{"compound": "monoclinic Sn2Si4C3Ge3", "space_group": "Cm, no. 8", "system": "biaxial ε∥ = +1.2%, (010) plane", "method": "DFT-r2SCAN", "cell volume per atom [Å3/atom]": 17.4}
{"compound": "tetragonal Ba3Ru2O7", "space_group": "I4/mmm, no. 139", "method": "SevenNet-0 (machine-learned potential)", "cell volume per atom [Å3/atom]": 15.0}
{"compound": "rhombohedral ordered ZnS0.5Te0.5", "space_group": "R3m, no. 160", "method": "MACE-MPA-0 (machine-learned potential)", "cell volume per atom [Å3/atom]": 24.7}
{"compound": "delta-hafnium nitride", "method": "DFT-r2SCAN", "cell volume per atom [Å3/atom]": 11.5, "observed": "volume 11.53 Å³/atom (diffraction)"}
{"compound": "orthorhombic InPS3", "space_group": "Immm, no. 71", "method": "PET-OMat-S (machine-learned potential)", "cell volume per atom [Å3/atom]": 26.8}
{"compound": "trigonal Si2GeC", "space_group": "P3m1, no. 156", "method": "DFT-PBE", "cell volume per atom [Å3/atom]": 15.5}
{"compound": "HfO2", "space_group": "Pa-3", "system": "at 3 GPa", "method": "PET-OMat-S (machine-learned potential)", "cell volume per atom [Å3/atom]": 11.4, "observed": "HfO2 (P21/c) at ambient pressure: volume 11.53 Å³/atom (diffraction)"}
{"compound": "HfZrH4", "space_group": "Fd-3m", "method": "DFT-r2SCAN", "cell volume per atom [Å3/atom]": 8.9}